DFT results

With GGA-PBE, we obtain for β-Zr (Im-3m) a volume of 22.8 Å³/atom. In experiments on Zr (Im-3m), the volume is 23.72 Å³/atom (diffraction).

Calculations on zinc germanium dinitride (ZnGeN$_{2}$) (R$\bar{3}$m) (-1% biaxial strain in the (0001) plane) with GGA-PBEsol yield a volume of 9.3 Å³/atom. As measured, unstrained ZnGeN2 (Pna21) has a volume of 11.40 Å³/atom (diffraction).